Within PBEsol, Ta5ZrCN5 (No. 156) is found to have a volume of 11 Å^3/atom.
Sn2Si3Ge5 (No. 119) (under biaxial strain of +1.2% in the (001) plane) was studied in MACE-MPA-0 (machine-learned potential), where its volume equals 25 Å^3/atom.
Within LDA, gamma′-NiFe3N (remark: doubtful) is found to have a volume of 10 Å^3/atom.
hexagonal close-packed zinc was studied in PET-OMAD-S (machine-learned potential), where its volume equals 14 Å^3/atom. When it is measured, the volume is 15.21 Å³/atom (diffraction).
NbTaTi2N4 (No. 10) (at a pressure of 4 GPa) was studied in PET-OMAD-S (machine-learned potential), where its volume equals 10 Å^3/atom.
Ti3HfSi3Ge (No. 6) (under biaxial strain of +1.6% in the (010) plane) was studied in PBEsol, where its volume equals 16 Å^3/atom.
Within PBEsol, ScGa2InN4 (No. 156) (+1% [0001] uniaxial strain) is found to have a volume of 13 Å^3/atom.
Within PBE, NiCo2Cu (No. 166) is found to have a volume of 11 Å^3/atom.
LiNaO (No. 194) was studied in MACE-MPA-0 (machine-learned potential), where its volume equals 11 Å^3/atom.
Within PBEsol, LaTaO4 (Cmc21) (+2.4% biaxial strain in the (001) plane) is found to have a volume of 14 Å^3/atom. As measured, unstrained LaTaO4 (Cmc21) has a volume of 13.61 Å³/atom (diffraction).
SnTiSr2O6 (No. 87) (-1.6% [100] uniaxial strain) was studied in PBEsol, where its volume equals 12 Å^3/atom.
Within PET-OMat-S (machine-learned potential), NiMnP (No. 189) (under biaxial strain of +0.8% in the (11-20) plane) is found to have a volume of 11 Å^3/atom.
ZrHfS4 (No. 12) was studied in PBE+D3(BJ), where its volume equals 22 Å^3/atom.
Within BLYP, Ga2InAsSb2 (No. 156) is found to have a volume of 32 Å^3/atom.
YAl3O6 (C2/m) was studied in MACE-MPA-0 (machine-learned potential), where its volume equals 12 Å^3/atom.
Al2BiScO6 (No. 121) was studied in PBEsol, where its volume equals 10 Å^3/atom.
Within PBE, Sn3Si2Ge5 (No. 160) (-0.8% [0001] uniaxial strain) is found to have a volume of 27 Å^3/atom.
Within PBE+D3(BJ), PNbS4 (No. 82) is found to have a volume of 23 Å^3/atom.
Zn4As2S (No. 156) was studied in LDA, where its volume equals 22 Å^3/atom.
Within PBE, InSc4N5 (No. 166) (under biaxial strain of -1.6% in the (0001) plane) is found to have a volume of 12 Å^3/atom.
Within PET-OMAD-S (machine-learned potential), Zn5Pb (R32) is found to have a volume of 18 Å^3/atom.
Within r2SCAN, cubic PbTiO3 (Pm-3m) (at 4 GPa) is found to have a volume of 12 Å^3/atom. As measured, PbTiO3 (P4mm) at ambient pressure has a volume of 12.66 Å³/atom (90 K, diffraction).
Within LDA, Ge2SiC (No. 187) (at a pressure of 6 GPa) is found to have a volume of 14 Å^3/atom.
Within PBE, AlGa3Sc2N6 (No. 10) is found to have a volume of 10 Å^3/atom.
ilmenite-type manganese metastannate was studied in CHGNet 0.3.0 (machine-learned potential), where its volume equals 13 Å^3/atom. In the lab, it shows a volume of 12.02 Å³/atom (diffraction).
BC8 carbon (under biaxial strain of +1.2% in the (110) plane) was studied in PBEsol, where its volume equals 6 Å^3/atom. Experimentally, unstrained C (Fd-3m) has a volume of 5.67 Å³/atom (293 K, diffraction).
W4GeSi7 (No. 6) (under biaxial strain of +0.8% in the (001) plane) was studied in PBE, where its volume equals 14 Å^3/atom.
Co2Mn (No. 164) was studied in PW91, where its volume equals 10 Å^3/atom.
AlIn3Au2 (No. 65) was studied in PET-OMat-S (machine-learned potential), where its volume equals 23 Å^3/atom.
Mn3Co3Pt2 (P4mm) was studied in PBE (remark: not the ground state), where its volume equals 13 Å^3/atom.
Na2CoGaO4 (P-3m1) (at 5 GPa) was studied in LDA, where its volume equals 9 Å^3/atom.
Within PET-OMAD-S (machine-learned potential), HgCdS2 (No. 156) (under biaxial strain of +1.5% in the (0001) plane) is found to have a volume of 25 Å^3/atom.